Simulation summary

When AsClO (P4/nmm) is calculated with RS-DDH, the calculated smallest valence-to-conduction band gap at the same k-point is 3.421 eV. We ran rVV10 on PbS (P4/nmm) and found that its calculated smallest valence-to-conduction band gap at the same k-point is 0.931 eV. Measurements on PbS (rocksalt, Fm-3m) find a smallest direct gap of 0.41 eV (300 K). We ran GAM on Rb2TiCl4Br2 (I4/mmm) and found that its calculated smallest valence-to-conduction band gap at the same k-point is 1.630 eV. When CaO3Sn (Imma) is calculated with evGW0@r2SCAN, the calculated smallest valence-to-conduction band gap at the same k-point is 4.755 eV. When W2SeS2Te (Cm) (+0.5% uniaxial strain along [001]) is calculated with HSE12s, the calculated smallest valence-to-conduction band gap at the same k-point is 0.847 eV. We ran HSE06 on Al2SrTe4 (P4/nbm) and found that its calculated smallest valence-to-conduction band gap at the same k-point is 2.203 eV. We ran r²SCAN on C2CuNa (P4/mmm) (-0.5% [100] uniaxial strain) and found that its calculated smallest valence-to-conduction band gap at the same k-point is 1.118 eV. We ran HSE06 on Li2O (P4_2/mnm) and found that its calculated smallest valence-to-conduction band gap at the same k-point is 5.123 eV. We ran HSE06 on HRbS (P2_1/m) ((010) in-plane biaxial strain of +1.5%, no out-of-plane cell relaxation) and found that its calculated smallest valence-to-conduction band gap at the same k-point is 4.168 eV. When LaScAu2O6 (P2/m) is calculated with HSE06, the calculated smallest valence-to-conduction band gap at the same k-point is 1.317 eV. We ran HSE06 on CoSiV (F-43m) (biaxial ε_∥ = +0.8%, (001) plane) and found that its calculated smallest valence-to-conduction band gap at the same k-point is 1.826 eV. When orthorhombic CsPbBr3 (Pnma) (+1.6% uniaxial strain along [010], other dimensions held) is calculated with DD-r2SCANH, the calculated smallest valence-to-conduction band gap at the same k-point is 4.902 eV. We ran HSE06 on HNaSeZn (R-3m) ((11-20) in-plane biaxial strain of +1.5%, no out-of-plane cell relaxation) and found that its calculated smallest valence-to-conduction band gap at the same k-point is 3.210 eV. We ran TASK on Hg3PbSe2Te2 (Cm) and found that its calculated smallest valence-to-conduction band gap at the same k-point is 0.703 eV. When Be2Se2TeZn (I-4m2) is calculated with HSE06, the calculated smallest valence-to-conduction band gap at the same k-point is 3.123 eV and the hole effective mass (harmonic mean over directions) is 0.319 m₀. We ran HSE06 on CsF5Pb2 (I4/mmm) (+1.6% [100] uniaxial strain) and found that its calculated smallest valence-to-conduction band gap at the same k-point is 4.816 eV. When 3R-S2W (-1.6% [1-100] uniaxial strain) is calculated with DD-RSH-CAM, the calculated smallest valence-to-conduction band gap at the same k-point is 2.591 eV. Experiment gives unstrained S2W (3R, R3m) a smallest direct gap of 2.06 eV (77 K, A exciton transition energy, exciton binding not added). When Rb4SSe (R-3m) is calculated with rVV10, the calculated smallest valence-to-conduction band gap at the same k-point is 1.648 eV. We ran GW (G0W0 from r2SCAN) on As6Ga5In3P2 (R3m) (biaxial ε_∥ = +1.6%, (0001) plane) and found that its calculated smallest valence-to-conduction band gap at the same k-point is 0.709 eV. We ran HSE06 on HgTe (P3221) (+2% biaxial strain in the (11-20) plane) and found that its calculated smallest valence-to-conduction band gap at the same k-point is 1.692 eV, its strain energy is 1.407 meV atom⁻¹ and its avg. in-plane stress (+ = tension) is 0.365 GPa. In the lab, unstrained HgTe (F-43m) shows a band gap of 0 eV (a semimetal, at an unstated temperature). When C6K2N6RuZn (Fm-3m) is calculated with rSCAN, the calculated smallest valence-to-conduction band gap at the same k-point is 4.641 eV. We ran HISS on Ga4BP5 (I-4) and found that its calculated smallest valence-to-conduction band gap at the same k-point is 3.026 eV and its hole effective mass (harmonic mean over directions) is 0.257 m₀. We ran HSE06 on PtS4Sn (Imma) (in the SnPtSe4 lattice) and found that its calculated smallest valence-to-conduction band gap at the same k-point is 2.026 eV. When 4H-CGe (P6_3mc) is calculated with LDA, the calculated smallest valence-to-conduction band gap at the same k-point is 3.259 eV. We ran r²SCAN on B2BaMgS6Sr (Cm) (biaxial ε_∥ = +1%, (100) plane) and found that its calculated smallest valence-to-conduction band gap at the same k-point is 2.140 eV. When Ba2AlNbO6 (Fm-3m) (+2.4% uniaxial strain along [111], other dimensions held) is calculated with HSE06, the calculated smallest valence-to-conduction band gap at the same k-point is 4.391 eV. We ran HSE06 on CuGaS2 (R-3m) and found that its calculated smallest valence-to-conduction band gap at the same k-point is 2.498 eV and its hole effective mass (harmonic mean over directions) is 0.575 m₀. Measurements on CuGaS2 (phase not stated) find a hole mass of 0.69 m_e (average). Measurements on CuGaS2 (I-42d) find a band gap of 2.53 eV (with an exciton binding energy of 29 meV added, extrapolated to 0 K, by photoluminescence, on a single crystal). When Bi2Sr2Zn (Cmc2_1) is calculated with PBEsol (remark: doubtful: the gap is so narrow that the bands may be crossed or inverted), the calculated smallest valence-to-conduction band gap at the same k-point is 0.090 eV. We ran HSE06 on F6InNaSn (P312) (biaxial ε_∥ = -0.5%, (0001) plane) and found that its calculated smallest valence-to-conduction band gap at the same k-point is 4.639 eV, its strain energy is 0.135 meV atom⁻¹ and its avg. in-plane stress (+ = tension) is -0.250 GPa. When GeO6Pt2 (C2/m) is calculated with LDA, the calculated smallest valence-to-conduction band gap at the same k-point is 1.806 eV. We ran DD-r2SCANH on GaInLi2Se4 (I-4) (+2% [001] uniaxial strain) and found that its calculated smallest valence-to-conduction band gap at the same k-point is 3.423 eV. We ran r2SCAN0 on GaN2Y (P2/m) and found that its calculated smallest valence-to-conduction band gap at the same k-point is 3.088 eV.